Simulation summary

BaCo2F6 in Pmmn by r2SCAN => volume 14.6 Å3/atom
Fe<sub>4</sub>SrB<sub>4</sub> in P4<sub>2</sub>/n by r2SCAN => volume 11.1 Å3/atom
WTiC<sub>2</sub> in P6<sub>3</sub>/mmc by r2SCAN => volume 10.1 Å3/atom
monoclinic K4S3Zn in Cm, no. 8 by r2SCAN => volume 30.6 Å3/atom
Cd<sub>3</sub>NaKO<sub>4</sub> in Cm by r2SCAN => volume 16.7 Å3/atom
PtMgSr in Pnma by r2SCAN => volume 24.0 Å3/atom
Os<sub>5</sub>Ni<sub>3</sub> in P-6m2 by r2SCAN => volume 12.9 Å3/atom
Gd<sub>2</sub>PBr<sub>2</sub> in P3m1 by r2SCAN+rVV10 => volume 27.6 Å3/atom
NbBaO<sub>2</sub>F<sub>3</sub> in P4/nmm by r2SCAN+rVV10 => volume 13.7 Å3/atom
Fe5V3O12 in C2 by r2SCAN+U => volume 10.9 Å3/atom
GaK<sub>3</sub>O<sub>3</sub> in C2/m by r2SCAN+rVV10 => volume 17.3 Å3/atom
Lu10Mn12CuC18 in R3m by r2SCAN => volume 12.2 Å3/atom
SrRhH7 in C2 by r2SCAN => volume 9.6 Å3/atom
SnLi<sub>3</sub> in R-3m by PBE => volume 18.0 Å3/atom
NaReO<sub>5</sub>P in C2/c by r2SCAN => volume 11.7 Å3/atom
Na<sub>2</sub>RbBO<sub>3</sub> in Pmmn by r2SCAN+rVV10 => volume 18.3 Å3/atom
Cs4Pb4Sn5 in I4mm by r2SCAN => volume 46.9 Å3/atom
NaTl in P63/mmc by r2SCAN => volume 29.6 Å3/atom [experiment: NaTl (Fd-3m): volume = 26.19 Å³/atom (diffraction)]
Tl<sub>4</sub>Cs in I4/mmm by r2SCAN => volume 36.7 Å3/atom
B2 ZnAg by r2SCAN => volume 15.5 Å3/atom [experiment: volume = 15.72 Å³/atom (diffraction)]
Sc3SeI7 in P3m1 by r2SCAN+rVV10 => volume 35.2 Å3/atom
Ca2ZnAl3 in R-3m by r2SCAN => volume 20.7 Å3/atom
Ni<sub>3</sub>Mn in R-3m by r2SCAN => volume 11.2 Å3/atom [experiment: Ni3Mn (Pm-3m): volume = 11.60 Å³/atom (diffraction)]
S<sub>2</sub>Br<sub>2</sub> (disulfur dibromide) in Aea2 by r2SCAN+D4 => volume 29.6 Å3/atom [experiment: volume = 30.02 Å³/atom (diffraction)]